DFT results

MACE-MPA-0 (machine-learned potential) run on Co7Mn (Cmm2), +1% uniaxial strain along [100] finished: average volume per atom = 11.0 Å^3/atom
vdW-DF run on Ga2InYN4 (Pmmm), at 5 GPa finished: average volume per atom = 12.5 Å^3/atom
GFN1-xTB (tight binding) run on CuAu-ordered Ga2PAs (P-4m2) finished: average volume per atom = 23.2 Å^3/atom
LDA run on bcc rubidium finished: average volume per atom = 79.1 Å^3/atom; vs measured: volume = 88.56 Å³/atom (90 K, diffraction)
r²SCAN+rVV10 run on TiS2 (P-3m1), +3% biaxial strain in the (0001) plane finished: average volume per atom = 20.1 Å^3/atom; vs measured: unstrained TiS2 (P-3m1): volume = 19.14 Å³/atom (diffraction)
r²SCAN run on K2SnCl6 (potassium hexachlorostannate) (P21/c), +2.4% biaxial strain in the (010) plane finished: average volume per atom = 28.9 Å^3/atom; vs measured: unstrained K2SnCl6 (P4/mnc): volume = 27.61 Å³/atom (diffraction)
PBE run on ScAuCs2Cl6 (Pmn21), at 4 GPa finished: average volume per atom = 26.7 Å^3/atom
PET-MAD-S 1.6 (machine-learned potential) run on NbLaBa2O6 (C2/m), -1% biaxial strain in the (100) plane finished: average volume per atom = 15.9 Å^3/atom; vs measured: unstrained NbLaBa2O6 (C2/m): volume = 16.10 Å³/atom (diffraction)
rev-vdW-DF2 run on Pb8SSe7 (Amm2) finished: average volume per atom = 29.0 Å^3/atom
PET-OMAD-S (machine-learned potential) run on Hf2Si2PCl (P4mm) finished: average volume per atom = 16.5 Å^3/atom
PET-MAD-S 1.6 (machine-learned potential) run on Cd4SSe2Te (Pm), +0.75% uniaxial strain along [010] finished: average volume per atom = 29.5 Å^3/atom
PET-MAD-S 1.6 (machine-learned potential) run on HgIn2Se4 (I-4), +1.5% biaxial strain in the (001) plane finished: average volume per atom = 29.8 Å^3/atom; vs measured: unstrained HgIn2Se4 (I-4): volume = 28.00 Å³/atom (diffraction)
rev-vdW-DF2 run on Sn3CdO4 (C2/m) finished: average volume per atom = 16.5 Å^3/atom
PBEsol+D3(BJ) run on ZnO (F-43m), +2% biaxial strain in the (111) plane finished: average volume per atom = 11.9 Å^3/atom; vs measured: unstrained ZnO (P63mc): volume = 11.90 Å³/atom (293 K, diffraction)
SevenNet-0 (machine-learned potential) run on SnGe2SiO8 (C2), +3% biaxial strain in the (100) plane finished: average volume per atom = 17.2 Å^3/atom
MEAM (force field) run on CoFeMn2 (Pmm2) finished: average volume per atom = 11.8 Å^3/atom
SevenNet-0 (machine-learned potential) run on AlMn3Mg2Se8 (R-3m) finished: average volume per atom = 22.8 Å^3/atom
PBEsol run on wurtzite indium arsenide finished: average volume per atom = 28.3 Å^3/atom; vs measured: InAs (F-43m): volume = 27.79 Å³/atom (diffraction)
PBEsol run on MnCo (P4/mmm), -1% biaxial strain in the (110) plane finished: average volume per atom = 10.0 Å^3/atom
PET-MAD-S 1.6+D3(BJ) (machine-learned potential) run on nevskite (bismuth monoselenide), +1.6% biaxial strain in the (0001) plane finished: average volume per atom = 30.3 Å^3/atom; vs measured: unstrained BiSe (Fm-3m): volume = 26.87 Å³/atom (diffraction)
r²SCAN run on Li3SrAlTe4 (P-43m) finished: average volume per atom = 31.6 Å^3/atom
rev-vdW-DF2 run on SnHfS3Se (Cm), -2% biaxial strain in the (001) plane finished: average volume per atom = 22.9 Å^3/atom
PBEsol run on CuPt-type AlInP2, -3.6% biaxial strain in the (0001) plane finished: average volume per atom = 21.7 Å^3/atom
PBEsol run on InScN2 (P3m1), -1% biaxial strain in the (0001) plane finished: average volume per atom = 14.7 Å^3/atom